Calculated properties

## NbMo2 [Fmmm, #69]
PBE results
atomic volume: 16 Å3/atom

## ordered Zn0.5Hg0.5Se0.25Te0.75 [Pm, #6]
Stillinger-Weber (force field) results
atomic volume: 30 Å3/atom

## Ta3Nb2C5 [C2/m], -2.4% biaxial strain in the (010) plane
PET-OMat-S (machine-learned potential) results
E_strain: 25.00 meV per atom
mean in-plane stress (negative in compression): -15.14 GPa

## ordered LiCl0.8Br0.2 [R-3m, #166]
PBEsol results
mass per unit volume: 2.514 g/cm^3
average nearest-neighbor distance: 2.558 angstrom
unit-cell edge length a: 3.634 angstrom
cell parameter along the c axis: 44.44 angstrom
mean distance d_avg of the 6 nearest atoms from the Li site: 2.569 angstrom

## ZnCdSe2 [P3m1]
r2SCAN results
calculated minimum direct band gap: 1.151 eV
measured: ZnCdSe2 (alloy, F-43m): band gap 2.1 eV (experimental value quoted from Adachi's 2009 compilation)

## ordered Ga0.5Al1.5O3 [R3, #146], -2% uniaxial strain along [11-20]
PBEsol results
remark: doubtful
directional harmonic mean hole mass ⟨1/m_h*⟩⁻¹: 1.691 m₀

## ordered Ga0.5In0.5P [C2/m, #12]
PET-OMAD-S (machine-learned potential) results
ΔH_f: 0.0 eV per atom

## GaAlO3 [R3m, #160], +0.8% biaxial strain in the (11-20) plane
PBE results
directional harmonic mean hole mass ⟨1/m_h*⟩⁻¹: 0.786 m₀
E_strain: 1.277 meV per atom
mean in-plane stress (negative in compression): 2.583 GPa

## GaAlNSb [R3m, #160], at 4 GPa
PBEsol results
remark: doubtful
average electron speed at the Fermi level: 9.154 10⁵ m/s

## Cu3Au-type InPt3
revPBE results
atomic volume: 17 Å3/atom
measured: volume 15.86 Å³/atom (diffraction)

## Li5NCl2 [R-3m]
PET-MAD-S 1.6 (machine-learned potential) results
atomic volume: 14 Å3/atom

## palladium monoselenide [Fm-3m, #225]
PBEsol results
elastic stiffness coefficient c44: 5.83 GPa
ν_VRH: 0.411

## cubic strontium titanium trioxide [Pm-3m, #221], +1.6% biaxial strain in the (110) plane
MS2 results
E_strain: 6.548 meV per atom
mean in-plane stress (negative in compression): 5.767 GPa

## La5Pb3 [P63/mcm, #193], +1.2% biaxial strain in the (0001) plane
PBE results
atomic volume: 36 Å3/atom

## cubic caesium lead chloride [Pm-3m, #221]
r2SCAN results
Voigt–Reuss–Hill shear modulus: 10.49 GPa
Young's modulus (Voigt–Reuss–Hill average): 27.60 GPa
elastic stiffness coefficient c11: 57.95 GPa
elastic stiffness coefficient c12: 8.44 GPa
elastic stiffness coefficient c44: 5.39 GPa
measured: shear modulus 5.67 GPa (cubic perovskite, single crystal, 323 K, isotropic Hill average from single-crystal elastic constants, ultrasonic pulse), C44 5.04 GPa (by ultrasound)

## ilmenite-type zinc tin trioxide [R-3, #148]
PBE results
static relative permittivity: 16